First-principles data

Q: What does PBEsol give for Sr3Be3SbAs2H3 (R3)?
A: The volume is 16.6 Å³/atom.

Task: estimate the HSE06+D3(BJ) result for Hf2TaNbS4Se4 (C2/m).
Answer: computed band gap 0.00 eV

Task: estimate the PBEsol result for Y2Fe4Si3Ge (Amm2) (+2.4% biaxial strain in (001), no Poisson relaxation).
Answer: density of states within about 0.2 eV of the Fermi level 0.872 states/eV per atom, energy relative to the unstrained cell 17.26 meV/atom and mean in-plane stress, positive in tension 7.593 GPa

Task: estimate the r2SCAN result for ScInSe2O6F2 (Pm).
Answer: density 4.253 g/cm³, mean distance to the nearest neighbour 1.822 Å, lattice constant a 4.162 Å, lattice constant b 6.689 Å, lattice constant c 6.349 Å and β of the conventional cell 93.72 °

Task: estimate the rev-vdW-DF2 result for Ni7Ag (Fm-3m).
Answer: net moment 0.48 μB/atom

Task: estimate the GW (G₀W₀@r²SCAN) result for InB3N4 (Cm) (+0.5% biaxial strain in the (001) plane).
Answer: computed band gap 1.79 eV

Q: What does HSE06 give for KYS2 (R3m)?
A: The computed smallest direct gap is 4.181 eV.

Task: estimate the PBEsol+D4 result for Rb2Li4PSb (Pmm2).
Answer: mean electron mass 0.25 m_e

Task: estimate the HSEsol result for ZrAuAl (P63/mmc) (+3% [11-20] uniaxial strain).
Answer: computed band gap 0.00 eV

Q: What does LAK give for Ga2SbS4 (I4/m) (+2.4% biaxial strain in the (001) plane) (remark: doubtful: a missing or small moment may come from starting with too little spin, or none)?
A: The density of states within about 0.2 eV of the Fermi level is 0.699 states/eV per atom.

Task: estimate the r2SCAN result for PbSn3Se2S2 (Cmmm).
Answer: mean distance from S to its 6 nearest neighbours 2.981 Å

Q: What does PBEsol give for HP-bismuth oxide (under biaxial strain of +1.6% in the (10-10) plane) (remark: without LO-TO splitting)?
A: The top optical phonon is 542 cm-1.

Q: What does r2SCAN give for W2IrNi (Pmm2) (-1.5% uniaxial strain along [100])?
A: The density of states within about 0.2 eV of the Fermi level is 0.620 states/eV per atom, the mean Fermi velocity is 4.406 10⁵ m/s, the energy relative to the unstrained cell is 4.850 meV/atom and the uniaxial stress, positive in tension is -7.548 GPa.

Q: What does PBEsol give for Sr2Ag2SiGe (P4mm)?
A: The lowest optical phonon at the zone centre (negative if imaginary) is 69.14 cm⁻¹, the resistivity from phonons at 300 K (in the basal plane) is 27.75 μΩ cm, the resistivity from phonons at 300 K (along c) is 124.0 μΩ cm, the electron-phonon coupling constant λ is 0.377 and the electrons' mean free path at 300 K is 5.168 nm.

Task: estimate the GFN1-xTB (tight binding) result for rock-salt lead telluride (Fm-3m) (+3.6% [111] uniaxial strain).
Answer: volume 30.3 Å³/atom
Experimentally, unstrained PbTe (Fm-3m) has a volume of 33.73 Å³/atom (diffraction).

Q: What does PBEsol give for Pb3GeSe4 (P4/mmm)?
A: The shear modulus (Hill average) is 31.51 GPa, the Young's modulus (Hill average) is 79.42 GPa, the elastic constant C11 is 96.62 GPa, the elastic constant C12 is 58.85 GPa, the elastic constant C13 is 11.16 GPa and the elastic constant C33 is 141.6 GPa.